Calculated properties

ZnFeSb (P4/nmm) was studied in HSE06 hybrid DFT, where its calculated bandgap energy equals 0.00 eV.

Within mBEEF, Sr2InRh3O8 (R3m) is found to have a calculated bandgap energy of 1.86 eV.

HfTi2Mg (P4/mmm) was studied in DFT-LDA, where its calculated bandgap energy equals 0.00 eV.

Ti4ZnCoN2 (Amm2) ((010) in-plane biaxial strain of -1.2%) was studied in HISS, where its calculated bandgap energy equals 0.00 eV.

CdAl2SeTe3 (P1) was studied in evGW0@r²SCAN, where its calculated bandgap energy equals 2.95 eV.

Within mBJ, hexagonal chromium disilicide (under uniaxial strain of +4.5% in the [11-20] direction) is found to have a calculated bandgap energy of 0.49 eV. Measurements on unstrained CrSi2 (C40 hexagonal, P6222) find a band gap of 0.35 eV (indirect).

MgY3N (Pm-3m) (+3% biaxial strain in the (001) plane, other dimensions held) was studied in HSE06 hybrid DFT, where its calculated bandgap energy equals 0.00 eV.

CsCl-type cobalt monosilicide ((001) in-plane biaxial strain of -0.75%) was studied in GGA-PBEsol, where its calculated bandgap energy equals 0.00 eV.

Cu2GeSeTe2 (Cm) was studied in HSE06 hybrid DFT, where its calculated bandgap energy equals 0.00 eV.

CsCl-type RuTi was studied in GGA-PBEsol, where its calculated bandgap energy equals 0.00 eV. As measured, RuTi (Pm-3m) has a band gap of 0 eV (B2, a metal, no gap).

PbO2 (lead(IV) oxide) (C2/m) (at 6 gigapascals) was studied in HSE06 hybrid DFT, where its calculated bandgap energy equals 0.34 eV. Measurements on PbO2 (β, P42/mnm) at ambient pressure find an optical gap of 1.7 eV.

GaS (gallium(II) sulfide) (R3m) ((0001)-plane biaxial strain: +3%, cell clamped out of plane) was studied in r²SCAN+D4, where its calculated bandgap energy equals 1.63 eV. In experiments on GaS (3-layer polytype, R3m), the band gap is 2.53 eV (nanostructure, optical).

ZrTeS4 (P2/m) was studied in LDA (VWN)+SOC, where its calculated bandgap energy equals 0.88 eV.

MgAu2F8 (C2/m) ((001) in-plane biaxial strain of -3%) was studied in PBE0, where its calculated bandgap energy equals 4.57 eV.

Ga3Al2BAs6 (P3m1) ((0001)-plane biaxial strain: +1.6%, cell clamped out of plane) was studied in CAM-B3LYP, where its calculated bandgap energy equals 3.17 eV.

Within SG4, Ta3W2Co (P4/mmm) (constrained to the Ta3W2Mo lattice) is found to have a calculated bandgap energy of 0.00 eV.